CoFe [Cmmm], -0.5% uniaxial strain along [001] by SCAN => volume 11.2 Å³/atom; vs experiment: unstrained CoFe (Pm-3m): volume = 11.66 Å³/atom (diffraction)
KCuNbN<sub>2</sub> [P-4m2] by PET-MAD-S 1.6 (machine-learned potential) => volume 17.1 Å³/atom
Tb3Fe2Cu2Pb4 [C2/m] by DFT (PBE) => volume 22.2 Å³/atom
CdZnSeTe [R3m] by DFT (r2SCAN) => volume 28.5 Å³/atom